At the PET-OMat-S (machine-learned potential) level, B₂Al₄N₅As (space group P3m1, #156) shows a volume of 11.2 Å³/atom.
According to LDA, MnFe₂In (space group P4/mmm, #123) has a volume of 12.6 Å³/atom.
At the r²SCAN level, Ca3Lu3As2PS3 (space group Cm) shows a volume of 23.0 Å³/atom.
At the r²SCAN level, Lu₆As₂Sb₃Bi (space group C2/m, #12) shows a volume of 26.6 Å³/atom.
According to vdW-DF2, Heusler NbCo2Al (space group Fm-3m) (-1.5% uniaxial strain along [001]) has a volume of 13.8 Å³/atom.
According to PET-OMAD-S (machine-learned potential), YAsS (space group Pnma, #62) has a volume of 20.1 Å³/atom.
At the PET-OMat-S (machine-learned potential) level, TiZnGa (space group P6₃/mmc, #194) shows a volume of 15.5 Å³/atom.
According to r²SCAN, ordered Ge₁.₅Si₁.₅C₂ (space group R3m, #160) has a volume of 13.3 Å³/atom.
According to r²SCAN, FeRhCu2 (space group P4/mmm) has a volume of 12.5 Å³/atom.
At the optB88-vdW level, BaBiF₆ (space group R-3m, #166) (at 4 GPa) shows a volume of 15.6 Å³/atom.
At the r²SCAN level, TiCo (space group Pnma, #62) shows a volume of 13.0 Å³/atom.
According to MACE-MPA-0 (machine-learned potential), Cd₃BaO₄ (space group Cmmm, #65) has a volume of 15.5 Å³/atom.
According to AM05, KNaPH (space group P3m1, #156) (+1.5% strain applied along the [11-20] axis) has a volume of 23.2 Å³/atom.
At the r²SCAN level, VBBiO (space group P4/nmm, #129) shows a volume of 15.5 Å³/atom.
In the lab, unstrained GaSe (P63/mmc) shows a volume of 24.13 Å³/atom (diffraction). At the rev-vdW-DF2 level, gamma-GaSe (space group R3m) (+0.5% uniaxial strain along [11-20]) shows a volume of 25.0 Å³/atom.
At the PBEsol level, ordered Hf₀.₅Ti₂.₅Ge₂ (space group P4/m, #83) shows a volume of 16.1 Å³/atom.
At the r²SCAN level, Pb3Be3S2Se4 (space group Cm) shows a volume of 25.2 Å³/atom.
According to r²SCAN, Pt₆GaGe (space group I-42m, #121) ((001)-plane biaxial strain: -1.6%) has a volume of 14.9 Å³/atom.
At the LDA level, Ni₃Te₄ (space group C2/m, #12) shows a volume of 19.5 Å³/atom.
According to r²SCAN, Ba10N4SeS3 (space group P1) has a volume of 31.1 Å³/atom.
According to PBEsol, ordered Ga₀.₆Al₀.₄P₀.₆As₀.₄ (space group R3m, #160) has a volume of 21.2 Å³/atom.
At the MS-B86bl level, RuCo₂Ni₂Si₁₀ (space group R3m, #160) (at 12 GPa) shows a volume of 12.4 Å³/atom.
According to r²SCAN+D3(BJ), ordered In₀.₅Ga₀.₅Se₀.₅Te₀.₅ (space group R3m, #160) has a volume of 30.0 Å³/atom.
According to r²SCAN+rVV10, GeSc4STe6 (space group P-3m1) has a volume of 27.9 Å³/atom.